{"formula": "Ca2Pd4In3", "sg": "No. 64", "xc": "r2SCAN", "formation energy [eV/atom]": -0.72}
{"formula": "KAuSe", "sg": "No. 63", "xc": "r2SCAN", "formation energy [eV/atom]": -0.85}
{"formula": "CrV2Te4", "sg": "No. 12", "xc": "r2SCAN", "formation energy [eV/atom]": -0.54}
{"formula": "SbSeI", "sg": "No. 62", "xc": "rev-vdW-DF2", "formation energy [eV/atom]": -0.32, "measured": "formation enthalpy = -77.31 kJ/mol (powder, 298 K, electromotive force)"}
{"formula": "NiNb3Se6", "sg": "No. 182", "xc": "r2SCAN", "formation energy [eV/atom]": -0.93}
{"formula": "Ti2TcIn", "sg": "No. 123", "xc": "r2SCAN", "formation energy [eV/atom]": -0.47}
{"formula": "CaSn3", "sg": "No. 221", "xc": "r2SCAN", "formation energy [eV/atom]": -0.36, "measured": "formation enthalpy = -180 kJ/mol (give or take 0.044, at 298 K)"}
{"formula": "Y2BeAlBO7", "sg": "No. 4", "xc": "r2SCAN", "formation energy [eV/atom]": -3.42}
{"formula": "Ba3LaO4", "sg": "No. 12", "xc": "r2SCAN", "formation energy [eV/atom]": -2.81}
{"formula": "Ti3Co2Ga3", "sg": "No. 123", "xc": "r2SCAN", "formation energy [eV/atom]": -0.45}
{"formula": "Ti4N3", "sg": "No. 166", "xc": "r2SCAN", "formation energy [eV/atom]": -1.75}
{"formula": "ReTe2", "sg": "No. 2", "xc": "HSE06+D3", "formation energy [eV/atom]": -0.17}
{"formula": "monoclinic Cu2GeS3", "sg": "Cc", "xc": "r2SCAN+rVV10", "formation energy [eV/atom]": -0.41, "measured": "formation enthalpy = -213.7 kJ/mol (298 K, EMF with Cu4RbCl3I2 solid electrolyte)"}
{"formula": "Ba3Ga3TaSi2O14", "sg": "P321", "xc": "r2SCAN", "formation energy [eV/atom]": -2.91}
{"formula": "LiEr6S8", "sg": "No. 225", "xc": "r2SCAN+rVV10", "formation energy [eV/atom]": -2.31}
{"formula": "SbO2(OH)", "sg": "No. 43", "xc": "r2SCAN", "formation energy [eV/atom]": -1.28}
{"formula": "CuGeAsSe", "sg": "No. 160", "xc": "r2SCAN+rVV10", "formation energy [eV/atom]": -0.18}
{"formula": "Ta4NiGa", "sg": "No. 124", "xc": "r2SCAN", "formation energy [eV/atom]": -0.29}
{"formula": "NiAs-type IrSn", "sg": "P63/mmc", "xc": "r2SCAN", "formation energy [eV/atom]": -0.25}
{"formula": "Hf5Si3N", "sg": "P63/mcm", "xc": "r2SCAN", "formation energy [eV/atom]": -1.10}
{"formula": "Sn4Se3S", "sg": "No. 31", "xc": "r2SCAN+rVV10", "formation energy [eV/atom]": -0.44}
{"formula": "La2RhAu", "sg": "P21/m", "xc": "r2SCAN", "formation energy [eV/atom]": -0.86}
{"formula": "AgCu2SbS4", "sg": "No. 121", "xc": "optB86b-vdW", "formation energy [eV/atom]": -0.20}
{"formula": "ZnAlBS4", "sg": "No. 82", "xc": "r2SCAN+rVV10", "formation energy [eV/atom]": -0.90}
{"formula": "Ag3TaS4", "sg": "No. 215", "xc": "r2SCAN", "formation energy [eV/atom]": -0.58}
{"formula": "TbFe6Ga6", "sg": "Immm", "xc": "r2SCAN", "formation energy [eV/atom]": -0.28}
{"formula": "Zr6Co2N", "sg": "No. 14", "xc": "r2SCAN", "formation energy [eV/atom]": -0.57}
{"formula": "Ag2Al2SeS3", "sg": "No. 5", "xc": "r2SCAN", "formation energy [eV/atom]": -0.87}
{"formula": "La5Th3Sb8", "sg": "No. 166", "xc": "r2SCAN+rVV10", "formation energy [eV/atom]": -1.38}
{"formula": "N", "sg": "No. 167", "xc": "r2SCAN+D4", "formation energy [eV/atom]": -0.04}
{"formula": "NaBaSbSe3", "sg": "No. 14", "xc": "r2SCANh", "formation energy [eV/atom]": -1.34}
{"formula": "inverse spinel NiFe2O4", "sg": "No. 74", "xc": "r2SCAN+U", "formation energy [eV/atom]": -1.60, "measured": "NiFe2O4 (trevorite, Fd-3m): formation enthalpy = -258.1 kcal/mol"}